First-principles data

At the DFT-LDA level, a (110)-oriented film of TlI (around 15 Å in thickness) shows an ionization potential of 5.51 eV.

At the DFT-LDA level, the (110) surface of Na2PtH6 [Fm-3m] (10.2 Å film) shows an ionization potential of 6.32 eV.

At the GGA-PBEsol level, CaAgAs(11-20) surface [P63/mmc, no. 194] (8.8-Å-thick slab) shows an ionization potential of 3.99 eV.

According to GGA-PBE, alpha-quartz GeO2(0001) surface [P3121, no. 152] (7.7-Å-thick slab) has an ionization potential of 8.21 eV.

According to r²SCAN+D3(BJ), a sheet of Sb2Te3 [R-3m] (2 layers) has an ionization potential of 4.70 eV.

According to PBEsol+D3, a 2D slab of ZnPS3 [C2/m, no. 12] (2-layer) has an ionization potential of 5.98 eV.

According to PBE+D3(BJ), a sheet of Hg2OI [C2/c] (1 layer) (remark: doubtful: the cell's symmetry or starting geometry may have kept it from a lower structure) has an ionization potential of 5.51 eV.

According to DFT-LDA, YScN2(010) surface [C2/m, no. 12] (5.0-Å-thick slab) has an ionization potential of 2.96 eV.

According to GGA-PBEsol, the (11-20) surface of GaTaC2 [R3m] (6.9 Å film) has an ionization potential of 4.26 eV.

At the GGA-PBE level, MgCdSSe(11-20) surface [P3m1, no. 156] (4.2-Å-thick slab) shows an ionization potential of 6.33 eV.

According to DFT-LDA, a 2D slab of 3R-MoSSe (2-layer) (remark: doubtful) has an ionization potential of 5.98 eV.

According to PBE+D3(BJ), the (010) surface of orthorhombic BaCl2 [Pnma] (9.3 Å film) has an ionization potential of 6.68 eV.

According to PBE+D3(BJ), a 2D slab of Bi2Sb2S3Te2Se [Cm, no. 8] (2-layer) (remark: doubtful) has an ionization potential of 4.72 eV.

Experiment gives GaSe (P-6m2) an ionisation energy of 5.4 eV (ultraviolet photoemission in ultrahigh vacuum). According to rev-vdW-DF2, a 2D slab of 3R-GaSe (1L) has an ionization potential of 6.03 eV.

According to GGA-PBEsol, ScCu2AlO4(010) surface [C2/m, no. 12] (7.6-Å-thick slab) has an ionization potential of 4.33 eV.

At the HSE06@PBE level, a 2D slab of CdI2-type SnSe2 (2-layer) shows an ionization potential of 6.37 eV.